Simulation summary

rVV10 run on Al2Te5 (Cmc21, no. 36) finished: computed electronic band gap = 0.97 eV
HSE06+D3(BJ) run on ordered Hf0.5Ti0.5S3 (Pm, no. 6) finished: computed electronic band gap = 1.45 eV
rev-vdW-DF2 run on Mg2Y2LuIn (P-3m1), +1.5% biaxial strain in the (0001) plane, other dimensions held finished: computed electronic band gap = 0.00 eV
r2SCAN+D4+SOC run on ordered Sr0.75Ca0.25S (Pm-3m, no. 221) finished: computed electronic band gap = 2.83 eV
PBEsol+SOC run on Cu5Ni (P-6m2, no. 187) finished: computed electronic band gap = 0.00 eV
TASK run on Cs2PoI6 (I4/m, no. 87), +1.5% biaxial strain parallel to (001) finished: computed electronic band gap = 2.38 eV
PBEsol run on ZnCsI3 (Cmc21, no. 36), under 3 GPa pressure finished: computed electronic band gap = 2.65 eV
HSE12 run on PtRu3Zr2Si3 (Amm2, no. 38) finished: computed electronic band gap = 0.00 eV
r2SCAN+rVV10 run on Hf2V3Mn (R-3m) finished: computed electronic band gap = 0.00 eV
r2SCAN run on NiMoGe (P-6m2, no. 187) finished: computed electronic band gap = 0.00 eV
RS-DDH run on TiSrN2 (P4/nmm, no. 129) finished: computed electronic band gap = 1.63 eV; vs expt.: band gap = 1.63 eV (polycrystal, optical absorption edge)
LDA run on γ-MoC (P-6m2, no. 187), -1% biaxial strain parallel to (0001) finished: computed electronic band gap = 0.00 eV; vs expt.: unstrained MoC (phase not stated): band gap = 0 eV (a metal, no gap)
HSE06 run on CdAg2Se4 (I41/a, no. 88), under 6 GPa pressure finished: computed electronic band gap = 0.84 eV
HSE06 run on ordered Ti0.5Zr0.5O2 (Pmc21, no. 26) finished: computed electronic band gap = 4.33 eV; vs expt.: Ti0.5Zr0.5O2 (alloy, Pbcn): band gap = 3.65 eV (diffuse reflectance at room temperature)
r2SCAN run on ordered Sn0.3Si0.7 (I-4m2, no. 119), ε_[110] = +3%, uniaxial finished: computed electronic band gap = 0.00 eV
HSE06 run on Al2CuNiIr2Ti2 (P-4m2, no. 115) finished: computed electronic band gap = 0.00 eV
HISS run on ordered In0.25Al0.75As (Pmm2, no. 25), fixed InAl3P4 cell finished: computed electronic band gap = 2.05 eV
r2SCAN+rVV10 run on Al2Ni3PdTi2 (P-4m2, no. 115) finished: computed electronic band gap = 0.00 eV
MS-B86bl run on ordered Nb0.2Ta0.8 (I4/mmm, no. 139) finished: computed electronic band gap = 0.00 eV
r2SCAN+D3(BJ) run on Ba2ZnCd3Al2Si2 (C2) finished: computed electronic band gap = 0.00 eV
HSE06 run on BeCaAsH (P3m1, no. 156) finished: computed electronic band gap = 1.96 eV
HSE06 run on Cd2MgS3 (I-4m2, no. 119), uniaxial ε_[001] = +1.5%, ε_⊥ = 0 finished: computed electronic band gap = 2.71 eV
r2SCAN+D3(BJ) run on In2O3 (P63/mmc, no. 194) finished: computed electronic band gap = 1.29 eV; vs expt.: In2O3 (cubic, Ia-3): band gap = 2.6 eV (indirect, forbidden)
LDA run on InGeTe (R-3m), on the lattice of InSnTe finished: computed electronic band gap = 0.00 eV